Calculated properties

(10-10)-oriented paraelectric hexagonal yttrium manganite surface, MnO2-terminated, with Y2O2 beneath, from the bulk band edges by HSE → CBM depth below vacuum 3.4 eV
rhombohedral Al4C3 (R-3m), Be on Al's site, site 6c at 0 0 0.29, in the growth that favours it most by r²SCAN with HSE06 band edges → ΔE_f(q = 0) with the Fermi energy at the VBM 2.01 eV, ΔE_f(q = -1) with the Fermi energy at the VBM 2.10 eV
enargite-type copper selenophosphate, H_i center, at the allowed chemical potentials that minimize its formation energy by r²SCAN with HSE06 band edges → ΔE_f(q = +1) with the Fermi energy at the VBM 1.39 eV, ΔE_f(q = 0) with the Fermi energy at the VBM 1.97 eV, ΔE_f(q = -1) with the Fermi energy at the VBM 2.14 eV
(001)-oriented C8H6Br2Cl2CuN4 surface (No. 14), terminated by H (out of NH), with C, N (out of NH), H, C, C, Cl, NBr, C, CuH2, C, NBr, Cl, C, C, H, NH, C, C, NH and H beneath by r²SCAN+rVV10 → direction-averaged surface stress (tensile positive) 0.0 N/m
β-gallium(III) oxide (No. 12), (V_O + H_i) complex by r²SCAN (remark: the atom fills the vacancy) → metastable trap level E_t − E_v (+/2+) 0.59 eV
HfOS (P213), S vacancy by r²SCAN with HSE06 band edges (remark: further charges may be stable) → zero-phonon line for hole capture in charge state +1 2.27 eV, lattice reorganization energy λ (h⁺ capture, initial q = +1) 0.83 eV, ⟨ħω⟩ (h⁺ capture, initial q = +1) 39 meV, Huang–Rhys factor S (lower bound, hole capture, q = +1) 21.0, classical barrier for nonradiative hole capture in charge state +1 0.63 eV, E_em (radiative h⁺ capture, initial charge +1) 1.44 eV
Li5TaO5 (C2/m), (010) surface, ending in Li5TaO5 over Li5TaO5, from the bulk band edges by HSE → ionization energy 6.5 eV
4H-SiC (P63mc), F on C's site next to a vacancy of C by HSE (remark: at or just beyond a band edge in HSE06) → trap level E_t − E_v (3+/4+) -0.02 eV, trap depth E_c − E_t (3+/4+) 3.16 eV
Sc2VO5 (No. 1) by r²SCAN+U → cell volume per atom 11 Å3/atom; vs observed: Sc2VO5 (I-4): volume 11.08 Å³/atom (296 K, diffraction)
(110)-oriented beta-W-type Nb3In surface, Nb-terminated, with Nb and Nb beneath by r²SCAN → WF 3.6 eV
(100)-oriented CaNiGa2 surface (No. 63), CaNiGa2-terminated, with CaNiGa2 beneath by r²SCAN → surface energy 1.4 J/m^2
hafnia (No. 29), (Al_Hf + Si_Hf) complex by HSE (remark: the host may rearrange around Al_Hf–Si_Hf(+1)) → binding energy of the complex (Al_Hf[0] + Si_Hf[+] → (Al_Hf–Si_Hf)[+], positive = bound) 0.57 eV